Simulation summary

Task: estimate the PBE+U result for orthorhombic Rb2AuVF8 (space group Immm, orthorhombic).
Answer: magnetic moment per atom 0.17 μ_B/atom

Task: estimate the PBE+U result for monoclinic Na4NiFe2O6 (space group C2/m, monoclinic).
Answer: ΔEf -1.53 eV/atom

Q: What does PBEsol+D3(BJ) give for a sheet of BiSbTe3 (-0.5% biaxial strain in its plane)?
A: The E_vac − E_CBM is 4.07 eV.

Q: What does GGA-PBEsol give for NbCoSi2 (space group P4/mmm)?
A: The V/N is 12.9 A^3/atom.

Task: estimate the PET-OMAD-S (machine-learned potential) result for paraelectric LiNbO3 (ε_biax = -3% in the (0001) plane).
Answer: V/N 10.2 A^3/atom
In experiments on unstrained LiNbO3 (R-3c), the volume is 10.29 Å³/atom (diffraction).

Task: estimate the revPBE result for cubic ZrGeSi4N8 (space group F-43m, cubic) (remark: doubtful: it includes the strain energy of another functional's geometry).
Answer: ΔEf -0.74 eV/atom

Q: What does PBE+D3(BJ) give for ZrTe2 (space group P-3m1)?
A: The V/N is 28.4 A^3/atom.

Q: What does GGA-PBE give for monoclinic HfO2 (remark: doubtful)?
A: The hole effective mass (harmonic mean over directions) is 2.663 mₑ.

Q: What does SevenNet-l3i5 (machine-learned potential) give for tetragonal NiCuAl4 (space group P4/mmm, tetragonal) (remark: without LO-TO splitting)?
A: The highest-frequency Γ mode without LO–TO splitting is 389 cm^-1.

Task: estimate the rVV10 result for rhombohedral InSbSe3 (space group R3m, rhombohedral) (under biaxial strain of +1.5% in the (0001) plane, other dimensions fixed).
Answer: calculated direct band gap 0.611 eV
Experiment gives unstrained InSbSe3 (Pnma) a band gap of 0.92 eV (optical measurement).

Task: estimate the GGA-PBE result for a 2D sheet of PbBi2Te4.
Answer: ionization potential (IP) 5.47 eV

Task: estimate the GFN1-xTB (tight binding) result for tetragonal ZrTi3O8 (space group P-4m2, tetragonal) (under biaxial strain of -3.6% in the (110) plane, other dimensions fixed).
Answer: energy relative to the unstrained structure 26.64 meV atom⁻¹ and mean in-plane stress σ∥ (positive = tensile) -11.73 GPa

Task: estimate the HSE result for a 2D sheet of Bi3SbS6.
Answer: calculated bandgap energy 1.43 eV

Q: What does LAK give for orthorhombic Mg3Hf2O7 (space group Cmc21, orthorhombic) (ε_biax = +4.5% in the (001) plane) (remark: doubtful)?
A: The hole effective mass (harmonic mean over directions) is 1.247 mₑ.

Q: What does r²SCAN give for In4GaBSb6 (space group Cm)?
A: The V/N is 31.0 A^3/atom.

Task: estimate the LDA result for monoclinic Pt4B3 (space group C2/c, monoclinic).
Answer: V/N 11.5 A^3/atom

Q: What does rev-vdW-DF2 give for trigonal SnSi3C2Ge2 (space group P3m1, trigonal)?
A: The unit-cell parameter a is 3.170 Å, the c-axis length is 14.88 Å, the ρ is 4.771 g/cc and the ⟨dNN⟩ is 2.147 Å.

Q: What does LDA give for tetragonal CoRhAl2 (space group P4/mmm, tetragonal)?
A: The density of states N(E) averaged over approximately EF ± 0.2 eV is 0.441 states/eV per atom, the mean magnitude of the group velocity on the Fermi surface is 3.105 10⁵ m/s and the highest spin magnetic moment among all atomic sites is 0.039 μ_B.

Q: What does PBE+U give for a 2D sheet of HfTiAs2Br2 (ε_biax = +2% in plane) (remark: doubtful)?
A: The E_vac − E_CBM is 3.73 eV.

Q: What does GGA-PBE give for cubic CsPbCl3 (space group Pm-3m, cubic) (under biaxial strain of +1.6% in the (001) plane, other dimensions fixed)?
A: The energy relative to the unstrained structure is 2.894 meV atom⁻¹ and the mean in-plane stress σ∥ (positive = tensile) is 0.833 GPa.

Task: estimate the GGA-PBE result for orthorhombic Ge2ZrTiO6 (space group Pmm2, orthorhombic).
Answer: electron band mass 0.45 mₑ

Q: What does rev-vdW-DF2 give for 3R-GaSe (ε_biax = -1.2% in the (0001) plane)?
A: The softest optical mode frequency at q = 0 (negative if unstable) is 52.85 cm^-1.

Q: What does r²SCAN give for hexagonal NiCu (space group P-6m2, hexagonal)?
A: The ΔEf is 0.05 eV/atom.

Task: estimate the GLLB-SC result for TiSi5N8 (space group I-4).
Answer: hole effective mass (harmonic mean over directions) 1.464 mₑ

Task: estimate the TPSS result for tetragonal Ba2SnPbO6 (space group P4/mmm, tetragonal) (remark: doubtful).
Answer: density of states N(E) averaged over approximately EF ± 0.2 eV 0.040 states/eV per atom

Q: What does GGA-PBEsol give for rhombohedral Mn3Fe3O8 (space group R-3m, rhombohedral) (remark: not the ground state)?
A: The density of states N(E) averaged over approximately EF ± 0.4 eV is 0.833 states/eV per atom, the spin polarization P close to the Fermi level is -17.61 % and the highest spin magnetic moment among all atomic sites is 4.319 μ_B.

Task: estimate the r²SCAN result for orthorhombic In3GaSe4 (space group Cmmm, orthorhombic) (+3% [001] uniaxial strain, lateral dimensions fixed).
Answer: ⟨dNN⟩ 2.884 Å, shortest Ga–neighbor distance in the first coordination shell 2.984 Å and longest Ga bond length in the first coordination shell 3.005 Å

Task: estimate the GGA-PBE result for monoclinic HfTaV2S8 (space group P2/m, monoclinic) (remark: doubtful: the cells may be in different spin or electronic states, so their differences needn't come from the stated change).
Answer: density of states N(E) averaged over approximately EF ± 0.4 eV 0.485 states/eV per atom

Task: estimate the rSCAN result for antiperovskite Co3InN.
Answer: magnetic moment per atom 0.65 μ_B/atom

Task: estimate the GGA-PBE result for Sr2RuO2S2 (space group Imm2) (+0.5% uniaxial strain along [001]).
Answer: density of states N(E) averaged over approximately EF ± 0.2 eV 0.445 states/eV per atom, energy relative to the unstrained structure 0.166 meV atom⁻¹ and uniaxial tensile stress (negative in compression) 0.613 GPa

Q: What does GLLB-SC give for rhombohedral Li6TeO6 (space group R-3, rhombohedral) (under biaxial strain of +3.6% in the (0001) plane, other dimensions fixed)?
A: The electron band mass is 0.84 mₑ.

Task: estimate the GGA-PBEsol result for tetragonal La2FeAlO6 (space group P4/mmm, tetragonal) (at p = 10 GPa).
Answer: density of states N(E) averaged over approximately EF ± 0.2 eV 0.241 states/eV per atom and spin polarization P close to the Fermi level -57.42 %